First-principles data

[phonons alone in r²SCAN, at 300 K] CaNiSi3 (space group I4mm): r2SCAN electron mean free path at room temperature = 8.9 nm
[DFT-r2SCAN] Na2Ta4O11 (space group R-3c, #167): net spin moment = 0.0 Bohr magnetons per atom
[r²SCAN+rVV10] ordered In1.5Al0.5Se3 (space group Cm, #8): atomic volume = 27 Å³ per atom
[DFT-r2SCAN] Nb6MoC6 (space group R-3, #148): enthalpy of formation = -0.6 eV per atom
[DFT-r2SCAN] LiAuBi (space group F-43m, #216): net spin moment = 0.0 Bohr magnetons per atom
[DFT-HSE06] rutile-type SiO2: atomic volume = 8 Å³ per atom [experimental value: volume = 7.77 Å³/atom (diffraction)]
[PBEsol, Reuss's bound at 300 K] Y3ThCoC3 (space group Imm2, #44): Reuss lower bound on the bulk modulus at room temperature from GGA-PBEsol = 114 GPa
[DFT-HSE06] wurtzite GaAs (space group P6_3mc, #186): calculated minimum vertical gap between the valence and conduction bands = 1.44 eV [experimental value: GaAs (F-43m): band gap = 1.42 eV (300 K, bulk)]
[r²SCAN+rVV10] Ra2MgCl6 (space group Fm-3m, #225): crystal density = 4.89 g/cm³, energy relative to competing phases = 5 meV per atom, energy of cohesion = 4.17 eV per atom
[r²SCAN+rVV10] H2Si2O3 (space group P6mm): net spin moment = 0.0 Bohr magnetons per atom
[DFT-r2SCAN] K2SiOTe2 (space group P2_1, #4): net spin moment = 0.0 Bohr magnetons per atom
[DFT-r2SCAN] YRh2Zn3 (space group Cmm2), no spin: crystal density = 8.26 g/cm³, energy of cohesion = 3.81 eV per atom, DOS at EF = 0.425 per eV per atom
[DFT-HSE06] Na2Sn2O3 (space group Pmn2_1, #31): calculated minimum vertical gap between the valence and conduction bands = 2.48 eV
[DFT-r2SCAN] MgSiAsP (space group I2_12_12_1, #24): atomic volume = 22 Å³ per atom
[DFT-r2SCAN] MnRuP (space group P-62m, #189): enthalpy of formation = -0.7 eV per atom
[DFT (LDA)] Th2TlSb (space group R-3m, #166): atomic volume = 31 Å³ per atom
[r²SCAN+rVV10] NaCdAs (space group P4/nmm, #129): crystal density = 5.02 g/cm³, energy relative to competing phases = 25 meV per atom, energy of cohesion = 2.31 eV per atom
[r²SCAN+rVV10] RbCoP (space group P4/nmm, #129): atomic volume = 26 Å³ per atom
[DFT-r2SCAN] AgCa2YS4 (space group Cmmm, #65): enthalpy of formation = -2.0 eV per atom
[DFT-PBEsol] CeRhIn (space group P-62m, #189): Allen–Dynes logarithmic average frequency = 8.4 meV, product λ⟨ω²⟩ of EPC constant and mean square phonon frequency = 42 meV²
[DFT-r2SCAN] Ti2OsC (space group I4mm): −Re(ε)/Im(ε) at a wavelength of 450 nm = 0.00, R at 450 nm = 61 %, reflectance difference between polarizations at 450 nm = 12 points
[DFT-r2SCAN] Hf6FeIn2 (space group P-62m): net spin moment = 0.0 Bohr magnetons per atom
[r²SCAN+rVV10] YBiOS2 (space group P4/nmm): enthalpy of formation = -2.0 eV per atom
[DFT-r2SCAN] NaB3O5 (space group I-42d, #122): enthalpy of formation = -2.5 eV per atom [experimental value: NaB3O5 (phase not stated): formation enthalpy = -2.6534 eV/atom (298 K)]